Compound  Space group  Functional  Volume [Å^3/atom]  measured
Ba2YBiO6  R-3, #148  DFT-r2SCAN  15.9  Ba2YBiO6 (Fm-3m): volume = 15.73 Å³/atom (diffraction)
CaMnO3  R-3c, #167  r2SCAN+U  10.3  -
LaCoO3  R-3c, #167  r2SCAN+U  11.2  LaCoO3 (Pm-3m): volume = 11.15 Å³/atom (diffraction)
wurtz-kesterite Ag2CdSnS4  -  r2SCAN+rVV10  24.2  -
K2NbClF6  Fmm2, #42  r2SCAN+rVV10  19.8  -
Pm4N2Se3  C2/m, #12  r2SCAN+rVV10  24.6  -
CaPdPb  Pnma, #62  DFT-PBE  24.5  CaPdPb (P-62m): volume = 23.00 Å³/atom (diffraction)
MgTeO3  R-3, #148  r2SCAN+rVV10  14.6  -